Calculated properties

Experimentally, KBr (Fm-3m) has a bulk modulus of 14.8 GPa. HSE predicts that rock-salt KBr [Fm-3m] has a bulk modulus of 14 GPa.

HSE gives ClMoNa₃O₄ [P4/nmm] (using the r²SCAN-relaxed structure) a calculated least direct gap of 5.91 eV.

Measurements on O4PY (I41/amd) find a highest zone-centre phonon of 1058 cm⁻¹ (Raman). revPBE gives xenotime O₄PY [I4₁/amd] (remark: without LO-TO splitting) a highest zone-center phonon frequency of 996 cm-1.

Experimentally, BrCdHgS (orthorhombic) has a band gap of 2.41 eV. optB86b-vdW gives BrCdHgS [Cmmm] a calculated band gap of 0.0 eV.

In experiments on Na2O7W2 (Cmce), a = 7.216, b = 11.899, c = 14.716 Å (diffraction, on the paper's own axes). GGA-PBE predicts that Na₂O₇W₂ [Cmce] has a lattice constant a of 7.282 Å, a lattice constant b of 12.123 Å and a lattice constant c of 15.060 Å.

In experiments on BrCsI2Pb (P21/m), the volume is 48.16 Å³/atom (295 K, diffraction). r²SCAN0 predicts that BrCsI₂Pb [Pnma] has a volume of 46 Å³/atom.

When O4Sr2Ti (I4/mmm) is measured, a = 3.879, c = 12.593 Å (tetragonal layered perovskite, powder, from SrCO3 + TiO2, annealed 1100 C, X-ray diffraction). DFT-LDA predicts that Ruddlesden-Popper O₄Sr₂Ti [I4/mmm] has a lattice constant a of 3.831 Å and a lattice constant c of 12.365 Å.

Measurements on ZnS (F-43m) find a = 5.409 Å (sphalerite (zinc blende)). BEEF-vdW gives zinc-blende ZnS [F-43m] a lattice constant a of 5.472 Å.

Experiment gives B6Ce (Pm-3m) a formation enthalpy of -0.5206 eV/atom (298 K). MS2 gives B₆Ce [Pm3̄m] a formation energy of -0.5 eV/atom.

vdW-DF2 gives GdScS3 [Pnma] (remark: in its own antiferromagnetic order) a net magnetic moment of 0.0 μB/atom.

In experiments on B8Cd12Ge17O58 (phase not stated), the band gap is 4.27 eV (powder). G0W0@r²SCAN predicts that B₈Cd₁₂Ge₁₇O₅₈ [P4̄] (using the r²SCAN-relaxed structure) has a calculated band gap of 4.5 eV.

Experimentally, B6Eu (Pm-3m) has a bulk modulus of 157 GPa (single crystal, 298 K, X-ray compression). r²SCANh predicts that B₆Eu [Pm3̄m] has a bulk modulus of 157 GPa.

r²SCAN0 gives perovskite KCoF3 [Pm-3m] a calculated band gap of 6.7 eV.

Measurements on CuGeLa3Se7 (P63) find a band gap of 2.0 eV (hexagonal, approximate value). HISS predicts that CuGeLa₃Se₇ [P6₃] (at the r2SCAN+rVV10 geometry) has a calculated band gap of 2.5 eV.

In experiments on AsGd (Fm-3m), a = 5.864 Å. r²SCAN predicts that B1 AsGd has a lattice constant a of 5.887 Å.

r²SCAN0 gives argyrodite-type Ag₇AsS₆ (using the r²SCAN-relaxed structure) a calculated band gap of 2.4 eV.

As measured, BH4K (Fm-3m) has a formation enthalpy of -229 kJ/mol. r²SCAN predicts that beta-BH₄K has a formation energy of -0.5 eV/atom.

As measured, CZr (Fm-3m) has a cohesive energy of 1530 kJ/mol, or 7.929 eV per atom (B1). r²SCAN+rVV10 predicts that rocksalt CZr has a cohesive energy of 7.88 eV per atom.

Experiment gives La5Ge3 (P63/mcm) a = 8.96, c = 6.8 Å (hexagonal). r²SCAN gives La5Ge3 [P63/mcm] a lattice constant a of 9.024 Å and a lattice constant c of 6.979 Å.

Experiment gives Y3Ga5O12 (Ia-3d) a shear modulus of 92 GPa (garnet, single crystal, average from measured elastic constants, Brillouin scattering), a Young's modulus of 235 GPa (garnet, single crystal, average from measured elastic constants, Brillouin scattering), a Poisson's ratio of 0.28 (garnet, single crystal, average from measured elastic constants, Brillouin scattering), a C11 of 290.3 GPa (ultrasonic velocities) and a C12 of 117 GPa (garnet). rev-vdW-DF2 predicts that Y3Ga5O12 [Ia-3d] has an isotropic shear modulus of 83.0 GPa, an isotropic Young's modulus of 213 GPa, an isotropic Poisson's ratio of 0.282, an elastic constant C11 of 266 GPa, an elastic constant C12 of 111 GPa and an elastic constant C13 of 111 GPa.

GGA-PBE gives Ti3GeC2 [P63/mmc] (remark: the same as without the splitting, since it is a metal in PBE) a highest phonon at Γ with LO-TO splitting of 658 cm⁻¹.

In the lab, GdN (Fm-3m) shows a volume of 15.62 Å³/atom (diffraction). B3LYP gives GdN [Fm3̄m] a volume of 16 Å³/atom.

Experiment gives DyNiSb (F-43m) a = 6.298 Å (MgAgAs type (half-Heusler)). r²SCAN0 predicts that DyNiSb [F-43m] has a lattice constant a of 6.282 Å.

Experiment gives CeS (Fm-3m) a = 5.77 Å (NaCl type). optB86b-vdW gives NaCl-type CeS a lattice constant a of 5.655 Å.

In experiments on CeO4V (I41/amd), a = 7.4, c = 6.497 Å (powder). MS2 gives wakefieldite (CeO₄V) a lattice constant a of 7.364 Å and a lattice constant c of 6.458 Å.

r²SCAN predicts that Cs₂F₆Hf [P3̄m1] has a cohesive energy of 5.16 eV per atom.

In the lab, Cu4O3 (I41/amd) shows an ordered moment of 0.46 μB (for Cu, on Cu²⁺, the only magnetic site, by neutron diffraction, on a natural single crystal). r²SCAN+D4 gives paramelaconite (Cu₄O₃) a spin moment of Cu of 0.57 μB.

PBE+D3 gives MgCr2O4 [Cmcm] an isotropic shear modulus of 99.6 GPa, an isotropic Young's modulus of 255 GPa, an isotropic Poisson's ratio of 0.280, an elastic constant C11 of 347 GPa, an elastic constant C12 of 117 GPa and an elastic constant C13 of 74.7 GPa.

Experimentally, PbSe (Fm-3m) has a zone-centre TO phonon of 44 cm⁻¹ (NaCl type, 77 K). B3LYP predicts that rocksalt PbSe [Fm3̄m] (remark: negative for an imaginary frequency, so the structure is unstable in this method; without LO-TO splitting) has a highest zone-center phonon frequency of -44 cm-1.

MS2 predicts that NaS₂Yb [R3̄m] has a formation energy of -1.8 eV/atom.

Experimentally, F3In (R-3c) has a volume of 15.19 Å³/atom (diffraction). HSE gives F₃In [R3̄c] a volume of 16 Å³/atom.

Experiment gives NiS (P63/mmc) a bulk modulus of 156 GPa (NiAs type, diamond-anvil powder XRD). HSE predicts that NiAs-type NiS has a bulk modulus of 108 GPa.